DFT results

crystal & symmetry & system & functional & binding energy of the lowest direct exciton [eV] & energy of the lowest bright exciton [eV] & refractive index at 589 nm with excitons & observed \\
\hline
delafossite ScCuO$_{2}$ & R$\bar{3}$m & (0001) biaxial strain, ε = +4.5% & G0W0+BSE & 0.350 & 3.029 & 2.590 & unstrained ScCuO2 (R-3m): exciton binding = 0.38 eV (the top of a reported range from 0.3 eV) \\